First-principles data

We ran PET-OMat-S (machine-learned potential) on HfTiZr2O8 (space group I-42m) ((110)-plane biaxial strain: -1.5%) and found that its average volume per atom is 11 Å³ per atom.
We ran PBE on Cs2BaSnBr5Cl (space group Amm2) and found that its computed lowest direct band-gap energy E_dir is 1.952 eV.
When BiP6 (space group C2/m) (+0.5% uniaxial strain along [001]) is calculated with PBEsol, the cell parameter a is 10.72 Å, the b lattice parameter is 3.479 Å, the lattice constant c is 8.519 Å, the ρ is 5.079 g/cm3, the mean nearest-neighbor separation is 2.359 Å and the distance from phosphorus to the closest atom in its first coordination shell is 2.239 Å.
We ran PBEsol on TaCrC2 (space group P4/mmm) (at 5 GPa) and found that its density of states N(E) averaged over approximately E_F ± 0.2 eV is 0.636 states/eV per atom, its mean Fermi speed is 3.115 10⁵ m/s, its degree of spin polarisation around E_F is 45.73 % and its maximum site-projected spin moment is 1.846 μB.
When CrMoN2 (space group Pmm2) ((001)-plane biaxial strain: +2%) is calculated with PBE, the cell parameter a is 2.785 Å, the b lattice parameter is 2.850 Å, the lattice constant c is 4.758 Å, the ρ is 7.737 g/cm3, the mean nearest-neighbor separation is 2.111 Å and the distance from chromium to the closest atom in its first coordination shell is 2.095 Å.
We ran HSE06 on LiCu2SbI6 (space group P4/m) and found that its computed band-gap energy is 0.4 eV.
We ran revPBE on alpha-MnTe (space group P63/mmc) and found that its net spin moment is 0.0 Bohr magnetons per atom.
When ZrSi3O8 (space group P2/m) is calculated with LDA (VWN), the computed lowest direct band-gap energy E_dir is 1.217 eV.
When HfSnS2Se2 (space group P3m1) (at 1 GPa) is calculated with MACE-MPA-0+D3(BJ) (machine-learned potential) (remark: without LO-TO splitting), the ω_max(Γ) is 323 1/cm.
When Ru3Rh (space group Pm-3m) ((110)-plane biaxial strain: +2%) is calculated with PBE, the density of states N(E) averaged over approximately E_F ± 0.2 eV is 1.077 states/eV per atom, the mean Fermi speed is 5.680 10⁵ m/s, the strain energy is 21.76 meV atom⁻¹ and the mean in-plane normal stress in the tension-positive convention is 11.90 GPa.
In experiments on Pd2Si (P-62m) at ambient pressure, the volume is 13.94 Å³/atom (diffraction). We ran PBEsol on Pd2Si (space group Pnnm) (at 15 GPa) and found that its average volume per atom is 13 Å³ per atom.
When SnGeS4 (space group I-4) (+1.6% [100] uniaxial strain) is calculated with PBE0@PBE, the computed lowest direct band-gap energy E_dir is 3.792 eV.